Q: What does r²SCAN give for an AlCuNiZr(110) slab [F-43m] (6.5 Å thick)?
A: The surface formation energy is 1.89 J/m².

Task: estimate the r2SCAN+rVV10 result for Mo13Ta2 [P-1].
Answer: density of states within about 0.4 eV of the Fermi energy 0.517 states/eV per atom

Task: estimate the GGA-PBEsol result for a FePt2(11-20) slab [P6_3/mmc] (8.6 Å thick).
Answer: surface formation energy 1.92 J/m²

Task: estimate the GGA-PBEsol result for Ga4La2PdRh3 [C222].
Answer: density of states within about 0.4 eV of the Fermi energy 0.642 states/eV per atom

Q: What does SevenNet-0 (machine-learned potential) give for AlNiSc2 [P4/mmm]?
A: The C44 is 32.61 GPa, the polycrystalline Poisson's ratio ν (Hill average) is 0.357, the isotropic aggregate VP is 4.954 km/s, the transverse elastic wave velocity in the polycrystal is 2.338 km/s and the θD from the mean sound velocity is 300.8 K.

Q: What does r2SCAN+SOC give for a Cu2GeHgS3Te(010) slab [Cm] (11.9 Å thick)?
A: The ionisation energy is 5.53 eV.

Q: What does BEEF-vdW give for a CdNaO2Rb(001) slab [C2/c] (4.8 Å thick) (remark: doubtful: it includes the strain energy of another functional's geometry)?
A: The surface formation energy is 0.42 J/m².

Q: What does DFT-LDA give for the (110) surface of Ti2NbCo [P4/mmm] (6.4 Å film) (remark: doubtful: it includes the strain energy of another functional's geometry)?
A: The surface formation energy is 2.46 J/m².

Task: estimate the r²SCAN result for the (311) surface of L12 TaCo3 [Pm-3m] (5.4 Å film).
Answer: E_vac − EF 4.27 eV

Task: estimate the GGA-PBEsol result for an In2PtSc(100) slab [I4/mmm] (6.7 Å thick).
Answer: E_vac − EF 4.13 eV

Task: estimate the TM result for NbPt3 [Pmmn].
Answer: density of states within about 0.4 eV of the Fermi energy 0.600 states/eV per atom

Task: estimate the vdW-DF3-opt2 result for Ca4GeSe4Te [I4/m] (remark: doubtful: it includes the strain energy of another functional's geometry).
Answer: formation energy -1.64 eV/atom

Task: estimate the GGA-PBEsol result for Fe2Ni5Pt2 [C2/m].
Answer: cell volume per atom 11.8 A^3/atom

Q: What does DFT-LDA give for a copper atom occupying a nickel lattice site in NiPV [P-62m] (1/9 substitution) (remark: doubtful: it includes the strain energy of another functional's geometry)?
A: The substitutional energy is 1.16 eV.

Q: What does r²SCAN give for a neutral ruthenium-site vacancy (next to 8 Al, 1 Co and 5 Ru) in Al4Co2NbRu3 [P4mm] (40-atom supercell)?
A: The density of states within about 0.4 eV of the Fermi energy is 0.512 states/eV per atom.

Q: What does HSE give for the (10-10) surface of beta-SrCN2 [R-3m] (6.8 Å film)?
A: The calculated band gap Eg is 2.83 eV.

Q: What does HSE give for Ti5C3Si2 [C2/m]?
A: The calculated band gap Eg is 0.00 eV.

Q: What does GGA-PBEsol give for a CuRu3Ta2Ti2(11-20) slab [R3m] (6.6 Å thick)?
A: The density of states within about 0.2 eV of the Fermi energy is 0.849 states/eV per atom.

Q: What does DFT-LDA give for a neutral selenium interstitial in GeNi3Se4 [I-42m] (32-atom supercell, referenced to the pure elements) (remark: doubtful: it includes the strain energy of another functional's geometry)?
A: The defect formation energy is 0.67 eV.

Q: What does GGA-PBEsol give for SrRuO3 [P63/mmc]?
A: The density of states within about 0.4 eV of the Fermi energy is 0.532 states/eV per atom, the spin polarisation in the vicinity of the Fermi level is 2.12 % and the maximum local spin moment is 0.323 μB.
In experiments on SrRuO3 (Pnma), the ordered moment is 1.4 μB (for Ru, neutron powder diffraction).

Task: estimate the HSE result for an Ag2BaPd(11-20) slab [R-3m] (6.9 Å thick).
Answer: calculated band gap Eg 0.00 eV

Q: What does optPBE-vdW give for a neutral mercury-site vacancy (next to 4 Te) in Hg5SSeTe3 [Cm] (30-atom supercell, referenced to the pure elements)?
A: The defect formation energy is 1.03 eV.

Task: estimate the r²SCAN result for K2NiF4-type Ca2GeO4 [I4/mmm].
Answer: cell volume per atom 11.7 A^3/atom
Experiment gives Ca2GeO4 (Pnma) a volume of 14.46 Å³/atom (295 K, diffraction).

Q: What does rev-vdW-DF2 give for an ordered Sc2S2.5Se0.5(010) slab [C2/m] (5.5 Å thick) (remark: doubtful: it includes the strain energy of another functional's geometry)?
A: The surface formation energy is 0.97 J/m².